1. Ta2MoS8 (Cmmm): DFT (PBE) volumetric mass density 4.213 g/cc, average nearest-neighbor distance ⟨dNN⟩ 2.342 Å, cell parameter a 4.708 Å, lattice parameter b 25.25 Å, c-axis lattice parameter 4.738 Å, average first-shell bond length around the S site 2.405 Å
2. Ge5C3 (P-43m), +1% uniaxial strain along [001]: DFT (PBE) volumetric mass density 5.548 g/cc, average nearest-neighbor distance ⟨dNN⟩ 2.110 Å, d_min(Ge–first shell) 2.083 Å, longest Ge–neighbour distance in the first coordination sphere 2.295 Å, average lateral strain -0.255 %
3. CuAl3 (C2/m): DFT (PBE) volumetric mass density 3.957 g/cc, average nearest-neighbor distance ⟨dNN⟩ 2.694 Å, cell parameter a 9.169 Å, lattice parameter b 2.802 Å, c-axis lattice parameter 4.810 Å, cell angle beta (conventional cell) 101.0 °
4. Hf2WGeO8 (P2): DFT (r2SCAN) volumetric mass density 7.449 g/cc, average nearest-neighbor distance ⟨dNN⟩ 1.951 Å, cell parameter a 5.660 Å, lattice parameter b 5.640 Å, c-axis lattice parameter 5.689 Å, cell angle beta (conventional cell) 114.5 °
5. BeY2P2S (P-6m2): DFT (r2SCAN) volumetric mass density 3.103 g/cc, average nearest-neighbor distance ⟨dNN⟩ 2.390 Å, cell parameter a 4.123 Å, c-axis lattice parameter 10.21 Å, mean Y-site bond distance (CN = 6) 2.859 Å
6. monoclinic ZrO2 (P21/c): DFT (PBEsol) volumetric mass density 5.878 g/cc, average nearest-neighbor distance ⟨dNN⟩ 2.081 Å, cell parameter a 5.124 Å, lattice parameter b 5.209 Å, c-axis lattice parameter 5.291 Å, cell angle beta (conventional cell) 99.58 ° [experiment: density 5.65 g/cm³ (monoclinic), a = 5.148, b = 5.203, c = 5.316 Å (on the paper's own axes)]
7. ZrMoSe8 (P422): DFT (PBE) volumetric mass density 5.833 g/cc, average nearest-neighbor distance ⟨dNN⟩ 2.573 Å, cell parameter a 5.956 Å, c-axis lattice parameter 6.573 Å, mean Se-site bond distance (CN = 5) 2.814 Å
8. SnO2 (P3221): DFT (PBE) volumetric mass density 4.520 g/cc, average nearest-neighbor distance ⟨dNN⟩ 1.968 Å, cell parameter a 5.482 Å, c-axis lattice parameter 6.383 Å, min. NN distance for Sn 1.968 Å [experiment: SnO2 (tetragonal, hexagonal or orthorhombic): density 6.95 g/cm³]
9. CaLa2TiO6 (R-3): DFT (r2SCAN) volumetric mass density 5.617 g/cc, average nearest-neighbor distance ⟨dNN⟩ 2.081 Å, cell parameter a 5.861 Å, c-axis lattice parameter 13.77 Å, mean Ca-site bond distance (CN = 6) 2.285 Å
10. BC8 C: DFT (PBEsol) volumetric mass density 3.620 g/cc, average nearest-neighbor distance ⟨dNN⟩ 1.454 Å, cell parameter a 4.450 Å, mean C-site bond distance (CN = 4) 1.579 Å [experiment: C (phase not stated): density 3.5 g/cm³ (293 K, higher of two allotrope values)]
11. thiospinel CuIr2S4 (Fd-3m), -3% biaxial strain in the (001) plane: DFT (PBE) volumetric mass density 8.066 g/cc, average nearest-neighbor distance ⟨dNN⟩ 2.317 Å, d_min(S–first shell) 2.300 Å, longest S–neighbour distance in the first coordination sphere 2.382 Å, lattice strain perpendicular to the (001) planes 2.995 % [experiment: unstrained CuIr2S4 (cuproiridisite, Fd-3m): density 7.84 g/cm³]
12. TiMo2SiC4 (P3m1), P3m1 order with 10% unlike pairs: DFT (r2SCAN) volumetric mass density 5.343 g/cc, average nearest-neighbor distance ⟨dNN⟩ 1.960 Å, cell parameter a 3.211 Å, c-axis lattice parameter 21.99 Å
13. rocksalt YSe (Fm-3m): DFT (PBE) volumetric mass density 5.803 g/cc, average nearest-neighbor distance ⟨dNN⟩ 2.885 Å, cell parameter a 5.771 Å, mean Se-site bond distance (CN = 6) 2.885 Å [experiment: a = 5.71 Å (rock-salt)]
14. Sc2TaNbO8 (Pnc2): DFT (PBEsol) volumetric mass density 5.942 g/cc, average nearest-neighbor distance ⟨dNN⟩ 1.965 Å, cell parameter a 5.011 Å, lattice parameter b 4.518 Å, c-axis lattice parameter 12.14 Å, mean Sc-site bond distance (CN = 6) 2.090 Å
15. α-cristobalite GeO2: DFT (PBE) volumetric mass density 3.663 g/cc, average nearest-neighbor distance ⟨dNN⟩ 1.765 Å, cell parameter a 5.096 Å, c-axis lattice parameter 7.306 Å, min. NN distance for Ge 1.765 Å [experiment: a = 4.99, c = 7.06 Å (α-cristobalite type); GeO2 (amorphous): density 3.63 g/cm³ (290 K)]
16. CoRuAl2 (P4/mmm): DFT (PBEsol) volumetric mass density 7.224 g/cc, average nearest-neighbor distance ⟨dNN⟩ 2.505 Å, cell parameter a 2.914 Å, c-axis lattice parameter 5.792 Å, mean Ru-site bond distance (CN = 12) 2.666 Å
17. TiN, +2% uniaxial strain along [001]: DFT (PBE) volumetric mass density 5.294 g/cc, average nearest-neighbor distance ⟨dNN⟩ 2.116 Å, d_min(N–first shell) 2.116 Å, longest N–neighbour distance in the first coordination sphere 2.166 Å, average lateral strain -0.344 % [experiment: unstrained TiN (osbornite (halite group), Fm-3m): density 5.25 g/cm³]
18. CaNiCl5 (C2/c): DFT (PBEsol) volumetric mass density 2.950 g/cc, average nearest-neighbor distance ⟨dNN⟩ 2.307 Å, cell parameter a 10.39 Å, lattice parameter b 6.939 Å, c-axis lattice parameter 9.466 Å, cell angle beta (conventional cell) 114.4 °
19. WMoNi6 (P-6m2): DFT (PBE) volumetric mass density 10.96 g/cc, average nearest-neighbor distance ⟨dNN⟩ 2.537 Å, cell parameter a 5.089 Å, c-axis lattice parameter 4.268 Å, mean Ni-site bond distance (CN = 12) 2.568 Å
20. alpha-Sn (Fd-3m), +1% biaxial strain in the (001) plane: DFT (PBEsol) volumetric mass density 5.629 g/cc, average nearest-neighbor distance ⟨dNN⟩ 2.834 Å, d_min(Sn–first shell) 2.834 Å, longest Sn–neighbour distance in the first coordination sphere 2.834 Å, lattice strain perpendicular to the (001) planes -1.036 % [experiment: unstrained Sn (α (gray), Fd-3m): density 5.77 g/cm³ (293 K)]
21. ZrHfMoSi6 (P2): DFT (PBEsol) volumetric mass density 6.564 g/cc, average nearest-neighbor distance ⟨dNN⟩ 2.577 Å, cell parameter a 4.810 Å, lattice parameter b 6.664 Å, c-axis lattice parameter 4.850 Å, cell angle beta (conventional cell) 119.6 °
22. LiGaO2 (P4/mmm): DFT (PBE) volumetric mass density 5.223 g/cc, average nearest-neighbor distance ⟨dNN⟩ 1.922 Å, cell parameter a 2.998 Å, c-axis lattice parameter 3.845 Å, min. NN distance for Ga 1.922 Å [experiment: LiGaO2 (orthorhombic, class 2mm, Pna21): density 4.19 g/cm³]
23. cubic perovskite KNbO3, -2.25% biaxial strain in the (110) plane: DFT (PBE) volumetric mass density 4.726 g/cc, average nearest-neighbor distance ⟨dNN⟩ 2.146 Å, d_min(Nb–first shell) 1.967 Å, longest Nb–neighbour distance in the first coordination sphere 2.005 Å, lattice strain perpendicular to the (110) planes 1.506 % [experiment: unstrained KNbO3 (cubic perovskite, Pm-3m): density 4.634 g/cm³ (calculated from crystal structure)]
24. Pt3Au (Cmmm): DFT (PBEsol) volumetric mass density 21.02 g/cc, average nearest-neighbor distance ⟨dNN⟩ 2.789 Å, cell parameter a 5.587 Å, lattice parameter b 7.932 Å, c-axis lattice parameter 2.789 Å, mean Au-site bond distance (CN = 12) 2.796 Å